Computed values

Ti12In3Al in P4/mmm by r2SCAN → bulk elastic modulus 98 GPa
Sc8CoPt2 in C2/m by r2SCAN → bulk elastic modulus 82 GPa
Zr3Mn2Ni in P4/mmm by r2SCAN → bulk elastic modulus 98 GPa
Ca2AlGe in Amm2 by r2SCAN → bulk elastic modulus 46 GPa
wurtzite InAs in P63mc by r2SCAN+rVV10 → bulk elastic modulus 60 GPa [experiment: InAs (F-43m): bulk modulus = 58 GPa]
MgZr6In in Pm-3 by r2SCAN → bulk elastic modulus 92 GPa
BaCo2F6 in P-31m by r2SCAN+U → bulk elastic modulus 69 GPa
LaNiGe3 in I4mm by r2SCAN → bulk elastic modulus 99 GPa